Calculated properties

Task: estimate the PBEsol result for Cs3KAu2AsP (Pm) (-1% biaxial strain in the (001) plane) (remark: doubtful).
Answer: mean electronic relative permittivity 7.550 and long-wavelength refractive index (mean over directions) 2.748

Q: What does PBEsol give for Cs₄Rb₂OTe₂ (C2/m)?
A: The mean electronic relative permittivity is 4.504 and the long-wavelength refractive index (mean over directions) is 2.122.

Q: What does PBEsol give for CsLiSO4 (F-43m)?
A: The mean electronic relative permittivity is 2.370, the long-wavelength refractive index (mean over directions) is 1.540 and the birefringence (extraordinary less ordinary index) is 0.000.

Task: estimate the PBEsol result for Cd2Zn3S2Se3 (Imm2) (-1.5% uniaxial strain along [010]) (remark: doubtful).
Answer: mean electronic relative permittivity 7.178 and long-wavelength refractive index (mean over directions) 2.679

Task: estimate the PBEsol result for Mg₂AgInS₄ (Cm) (remark: doubtful).
Answer: mean electronic relative permittivity 5.976 and long-wavelength refractive index (mean over directions) 2.445

Q: What does LDA give for MgGeN₂ (Cm)?
A: The mean electronic relative permittivity is 5.186 and the long-wavelength refractive index (mean over directions) is 2.277.

Q: What does PBEsol give for AgCuAl₂Te₄ (I4̄) ((100) in-plane biaxial strain of +3%) (remark: doubtful)?
A: The mean electronic relative permittivity is 10.01 and the long-wavelength refractive index (mean over directions) is 3.163.

Task: estimate the PBEsol result for MgCdHgTe₃ (Imm2) (remark: doubtful).
Answer: mean electronic relative permittivity 9.322, mean lattice thermal conductivity at 300 K 1.560 W/(m K), mean lattice thermal conductivity at 300 K with a single isotope of each element 1.574 W/(m K) and long-wavelength refractive index (mean over directions) 3.053

Task: estimate the r²SCAN result for Be4Se3O (P-43m).
Answer: mean electronic relative permittivity 5.487, long-wavelength refractive index (mean over directions) 2.342 and birefringence (extraordinary less ordinary index) 0.000

Q: What does r²SCAN give for Al₄Si₄As₃P (Cm)?
A: The mean electronic relative permittivity is 9.452 and the long-wavelength refractive index (mean over directions) is 3.075.

Task: estimate the PBEsol result for LaAgW2O8 (I-4).
Answer: mean electronic relative permittivity 4.669, long-wavelength refractive index (mean over directions) 2.161 and birefringence (extraordinary less ordinary index) -0.019

Task: estimate the PBEsol result for CsLiAgCl₂I (P2₁).
Answer: mean electronic relative permittivity 3.195 and long-wavelength refractive index (mean over directions) 1.787

Q: What does PBEsol give for CsIrTe₂ (R3̄m) (remark: doubtful)?
A: The mean electronic relative permittivity is 13.48 and the long-wavelength refractive index (mean over directions) is 3.671.

Q: What does PBEsol give for MgC₂ (P4₂/mnm)?
A: The mean electronic relative permittivity is 4.286, the long-wavelength refractive index (mean over directions) is 2.070 and the birefringence (extraordinary less ordinary index) is -0.170.

Task: estimate the r²SCAN result for K2GeCl6 (I4/m).
Answer: mean electronic relative permittivity 2.826 and long-wavelength refractive index (mean over directions) 1.681

Task: estimate the PBEsol result for Rb₂TeBrCl₅ (Cm).
Answer: mean electronic relative permittivity 3.493 and long-wavelength refractive index (mean over directions) 1.869

Q: What does PBEsol give for RaSe (Fm3̄m) (in the RaTe lattice)?
A: The mean electronic relative permittivity is 5.073, the long-wavelength refractive index (mean over directions) is 2.252 and the birefringence (extraordinary less ordinary index) is 0.000.

When Sr2SiO4 (P21/c) is measured, the refractive index is 1.7275 (at 589 nm, least principal value, immersion).
Q: What does PBEsol give for Sr2SiO4 (P21/m)?
A: The mean electronic relative permittivity is 3.168 and the long-wavelength refractive index (mean over directions) is 1.780.

Task: estimate the r2SCAN+D4 result for Cs₂LaBiS₄ (P2/m).
Answer: mean electronic relative permittivity 5.493 and long-wavelength refractive index (mean over directions) 2.344

Q: What does r²SCAN give for Cd₂GeO₄ (C2/m) (remark: doubtful)?
A: The mean electronic relative permittivity is 5.008.

Q: What does SG4 give for Mg2SSe (I-42d)?
A: The mean electronic relative permittivity is 4.485, the long-wavelength refractive index (mean over directions) is 2.118 and the birefringence (extraordinary less ordinary index) is 0.002.

Task: estimate the r2SCAN+D3(BJ)-ATM result for RbLiZnO₂ (I4̄m2).
Answer: mean electronic relative permittivity 3.266, long-wavelength refractive index (mean over directions) 1.807 and birefringence (extraordinary less ordinary index) -0.084

Task: estimate the r2SCAN+D3(BJ)-ATM result for CsRb₃H₄Se₄ (P1) (uniaxial strain ∥ [100]: -3%, transverse dimensions constant).
Answer: mean electronic relative permittivity 2.903 and long-wavelength refractive index (mean over directions) 1.704

In experiments on Al2SiO5 (sillimanite), the refractive index is 1.66 (at 589 nm, mean index).
Q: What does PBEsol give for Al2SiO5 (Cmcm)?
A: The mean electronic relative permittivity is 3.146 and the long-wavelength refractive index (mean over directions) is 1.774.

Task: estimate the PBEsol result for KAg3SnSe4 (P-43m) (remark: doubtful).
Answer: mean electronic relative permittivity 5.777 and long-wavelength refractive index (mean over directions) 2.404

Task: estimate the r²SCAN result for Li2PbGeS3Se (Cm).
Answer: mean electronic relative permittivity 6.932 and long-wavelength refractive index (mean over directions) 2.633

Q: What does r²SCAN give for ScAg₃As₂O₈ (C2/m) (uniaxial strain ∥ [010]: +3%, transverse dimensions constant)?
A: The mean electronic relative permittivity is 4.045 and the long-wavelength refractive index (mean over directions) is 2.011.

Task: estimate the SOGGA11 result for BaSr2W2O9 (R3m).
Answer: mean electronic relative permittivity 4.552, long-wavelength refractive index (mean over directions) 2.134 and birefringence (extraordinary less ordinary index) -0.130

Experiment gives GaN (F-43m) an electronic permittivity of 5.35 (zinc blende, single crystal, 300 K) and a refractive index of 2.349 (β, cubic, single crystal, at 500 nm, 298 K).
Task: estimate the PBEsol result for zinc-blende GaN.
Answer: mean electronic relative permittivity 6.011, long-wavelength refractive index (mean over directions) 2.452 and birefringence (extraordinary less ordinary index) 0.000

Task: estimate the r²SCAN result for BaSrMgMoO6 (F-43m).
Answer: mean electronic relative permittivity 4.473, long-wavelength refractive index (mean over directions) 2.115 and birefringence (extraordinary less ordinary index) 0.000

Q: What does AM05 give for LiH₃N₃C₃O₃Cl (R3m)?
A: The mean electronic relative permittivity is 2.587, the long-wavelength refractive index (mean over directions) is 1.609 and the birefringence (extraordinary less ordinary index) is -0.289.

Task: estimate the LDA result for 3R delafossite YCuO₂.
Answer: mean electronic relative permittivity 4.927, long-wavelength refractive index (mean over directions) 2.220 and birefringence (extraordinary less ordinary index) -0.111